[WC] Na2Pt2P2SO7 (Cm) (remark: doubtful: the cell and its end members may not have kept one structure): NaPtPS4–NaPtPO4 mixing energy (I4/mcm endmembers as reference) = 13.93 meV/atom
[GGA-PBEsol] RuPt (Pmma), lattice parameters set to RuRh values: EPC constant λ = 0.486, electronic MFP λ_e (T = 300 K) = 4.302 nm
[GGA-PBEsol] Hf2InS (R3m): ρ × λ (directional average) = 16.15 10⁻¹⁶ Ω m², basal-plane ρλ = 12.46 10⁻¹⁶ Ω m², product of resistivity and electron mean free path along the c direction = 39.74 10⁻¹⁶ Ω m², ν_H = 0.317, polycrystalline longitudinal elastic wave velocity v_l = 4.181 km s⁻¹, speed of sound (shear waves, polycrystal) = 2.163 km s⁻¹
[PET-OMAD-S (machine-learned potential)] MgRh2Si (Fm-3m): incompressibility = 191 GPa
[GGA-PBEsol] Ta3AlC2 (P63/mmc), +0.5% uniaxial strain along [1-100]: lowest optical phonon frequency at Γ (imaginary shown as negative) = 49.72 cm⁻¹
[rev-vdW-DF2] TeAsBr (P3m1): conduction-band effective mass = 0.22 m_e
[HSE] SrCuSeF (P4/nmm): unit-cell edge length a = 4.070 Å, unit-cell edge length c = 8.896 Å, crystal density = 5.616 g/cm^3, average nearest-neighbor distance = 2.506 Å, d_min(F–first shell) = 2.481 Å, maximum first-shell F–neighbour separation r_max = 2.481 Å; vs lab value: a = 4.063, c = 8.842 Å (diffraction)
[GGA-PBEsol] In5N2PAs2 (Cm) (remark: without LO-TO splitting): maximum zone-center phonon frequency (no LO-TO splitting) = 497 cm⁻¹
[PET-OMat-S (machine-learned potential)] Zn7S3Te4 (Imm2), applied [001]–[100] shear of +4.5%: strain energy = 5.377 meV/atom, shear stress component = 1.513 GPa
[PBEsol+DMFT] Ti2PbO2 (I4/mmm): largest lasting magnetic moment of any d shell in the paramagnetic regime = 0.448 Bohr magnetons, largest instantaneous d-shell magnetic moment = 1.453 Bohr magnetons, effective mass enhancement = 1.692
[r²SCAN] Ti6MoW3Al2 (I4mm): crystal density = 8.517 g/cm^3, average nearest-neighbor distance = 2.707 Å, unit-cell edge length a = 4.565 Å, unit-cell edge length c = 18.50 Å, average bond length from Mo to its 14 closest atoms = 2.927 Å, average bond length from W to its 14 closest atoms = 2.925 Å
[GGA-PBEsol] CaTiO3 (Imma): lowest optical phonon frequency at Γ (imaginary shown as negative) = -44.80 cm⁻¹
[SCAN+rVV10] fcc Cu: DOS near E_F (about ±0.2 eV) = 0.282 states/eV per atom, ⟨v_F⟩ = 11.44 10⁵ m/s, direction-averaged Drude plasma frequency = 9.353 eV, ρ × λ (directional average) = 6.469 10⁻¹⁶ Ω m²; vs lab value: plasma energy = 9.3 eV (bulk)
[PBEsol+DMFT] Ti2VWN2 (P4mm), lattice parameters set to Ti2TaWN2 values: largest lasting magnetic moment of any d shell in the paramagnetic regime = 0.921 Bohr magnetons, largest instantaneous d-shell magnetic moment = 2.011 Bohr magnetons, effective mass enhancement = 1.844
[M06-SX] GaSb-I, +2% biaxial strain parallel to (001), zero out-of-plane strain: calculated energy band gap = 0.62 eV; vs lab value: unstrained GaSb (zinc blende, F-43m): band gap = 0.81 eV (0 K, temperature-dependent photoluminescence)
[HSE] BeCdSeTe (Pmm2), +1.5% biaxial strain parallel to (100), zero out-of-plane strain: lowest optical phonon frequency at Γ (imaginary shown as negative) = 69.42 cm⁻¹
[HSE] Y3Au2In (P4/mmm), biaxial ε_∥ = +2%, (100) plane (remark: without LO-TO splitting): maximum zone-center phonon frequency (no LO-TO splitting) = 159 cm⁻¹
[HSE] Ca2ZnNi2 (Immm), biaxial ε_∥ = +1.6%, (100) plane (remark: without LO-TO splitting): maximum zone-center phonon frequency (no LO-TO splitting) = 205 cm⁻¹
[rev-vdW-DF2] BaYSe2F (P4/mmm), biaxial ε_∥ = -3%, (001) plane: strain energy = 24.95 meV/atom, mean in-plane normal stress in the tension-positive convention = -5.196 GPa
[GLLB-SC] BaTiAs2S8 (P-3): conduction-band effective mass = 1.29 m_e
[r²SCAN] LuBO3 (Pmmn): mean atomic volume = 11.7 Å³/atom; vs lab value: LuBO3 (R-3c): volume = 11.31 Å³/atom (diffraction)
[GGA-PBEsol] Ru5Ge2Si3 (P4/mmm): resistivity ρ at 300 K = 5.2 μΩ cm
[HSE] BaHgZn2Ga (Imm2), at 2 GPa (remark: without LO-TO splitting): maximum zone-center phonon frequency (no LO-TO splitting) = 173 cm⁻¹
[PET-MAD-S 1.6 (machine-learned potential)] ZrV2Mo3 (Cmmm): mean atomic volume = 15.9 Å³/atom
[HSE] Na2MgZrS4 (P2/m), on the lattice of Na2MgZrSe4: calculated direct band gap = 2.286 eV
[r²SCAN] Mo2CuB2 (Immm): DOS near E_F (about ±0.2 eV) = 0.350 states/eV per atom, direction-averaged Drude plasma frequency = 4.714 eV, ρ × λ (directional average) = 11.34 10⁻¹⁶ Ω m²
[HSE] half-Heusler AuCaBi: lowest optical phonon frequency at Γ (imaginary shown as negative) = 83.60 cm⁻¹
[r²SCAN] RuCuGa2 (P4/mmm) (remark: doubtful): ⟨v_F⟩ = 6.072 10⁵ m/s
[GGA-PBEsol] CaNi4O8 (R-3m), under uniaxial strain of -1% in the [0001] direction: DOS near E_F (about ±0.4 eV) = 0.616 states/eV per atom, spin polarization near E_F = 32.92 %, maximum local spin moment = 1.224 Bohr magnetons, strain energy = 0.395 meV/atom, uniaxial stress (+ tensile, − compressive) = -1.073 GPa
[HSE] Ag2PS3 (Imm2): calculated energy band gap = 0.00 eV
[r²SCAN] IrPtSn4 (P4/mmm), biaxial ε_∥ = +1.6%, (001) plane: mean atomic volume = 22.3 Å³/atom
[GGA-PBEsol] W5AlN6 (P3m1): stiffness matrix element C33 = 651.8 GPa, stiffness matrix element C44 = 60.57 GPa, ν_H = 0.377, polycrystalline longitudinal elastic wave velocity v_l = 5.663 km s⁻¹, speed of sound (shear waves, polycrystal) = 2.515 km s⁻¹, Debye temperature from elastic constants = 375.6 K